compound & space group & case & functional & remark & result & observed \\
\hline
chalcopyrite GaAgS$_{2}$ & I$\bar{4}$2d & - & PBEsol & - & volume 20.9 Å³/atom & volume 21.15 Å³/atom (diffraction) \\
NaGe$_{2}$N$_{3}$ & Cmc2$_{1}$ & -2.25% [010] uniaxial strain & PBE & - & lowest optical phonon at the zone centre (negative if imaginary) 144.7 cm⁻¹; mean electronic relative permittivity 5.142; long-wavelength refractive index (mean over directions) 2.268 & - \\
HfMgSb$_{2}$ & R$\bar{3}$m & - & PET-OMAD-S (machine-learned potential) & without LO-TO splitting & highest zone-center phonon frequency 192 cm-1 & - \\
TaC & F-43m & at 3 GPa & PBE & - & density of states within about 0.2 eV of the Fermi level 0.349 states/eV per atom; mean Fermi velocity 7.092 10⁵ m/s & - \\
SrN$_{2}$ & I4/mmm & - & r²SCAN & - & density of states within about 0.2 eV of the Fermi level 0.502 states/eV per atom; mean Fermi velocity 5.216 10⁵ m/s & - \\
ZrLi$_{5}$NAs$_{2}$ & P4/mmm & - & PBEsol & - & volume 14.9 Å³/atom & - \\
Pt3Au5 & P4mm & - & EAM (force field) & - & elastic constant C44 39.36 GPa & - \\
Os$_{2}$ScY$_{4}$Mg & R$\bar{3}$m & - & LDA & doubtful: it includes the strain energy of another functional's geometry & formation energy -0.05 eV/atom & - \\
CsCl-type RuSi & Pm-3m & -4.5% uniaxial strain along [001], other dimensions held & PET-MAD-S 1.6 (machine-learned potential) & - & lowest optical phonon at the zone centre (negative if imaginary) 284.4 cm⁻¹ & - \\
ordered W$_{0.5}$Mo$_{0.5}$Se$_{1.75}$Te$_{0.25}$ & P3m1 & - & vdW-DF-C09 & - & calculated smallest direct gap 0.843 eV & - \\
MgMn8O13 & R-3 & - & r²SCAN & - & net magnetic moment 1.45 μB/atom & - \\
ordered W$_{0.75}$Mo$_{0.25}$O$_{3}$ & P4 & -1% [001] uniaxial strain & PBEsol & - & volume 13.4 Å³/atom & - \\
AlScLa$_{2}$O$_{6}$ & P4/mmm & under 2.5 GPa & HSE03 & - & calculated smallest direct gap 4.100 eV & - \\
Fe2Co3Ni3 & Pmc21 & - & EAM (force field) & - & shear modulus (Hill average) 60.58 GPa; Young's modulus (Hill average) 161.4 GPa; Poisson's ratio (Hill average) 0.332; longitudinal speed of sound in a polycrystal 5.285 km/s; transverse speed of sound in a polycrystal 2.650 km/s; elastic Debye temperature 395.8 K & - \\
Co$_{3}$S$_{4}$ & Fd$\bar{3}$m & (001) plane strained biaxially by +0.5% & PBE & - & density 5.001 g/cm³; mean distance to the nearest neighbour 2.173 Å; shortest distance from S to its first shell of neighbours 2.138 Å; longest distance from S to its first shell of neighbours 2.266 Å; strain normal to the (001) plane -0.516 % & unstrained Co3S4 (linnaeite, spinel type, Fd-3m): density 4.8772 g/cm³ (298 K, X-ray diffraction) \\
intermetallic HoCoCd₂Ga₃ & P4̄m2 & - & MACE-MPA-0 (machine-learned potential) & without LO-TO splitting & highest zone-center phonon frequency 203 cm-1 & - \\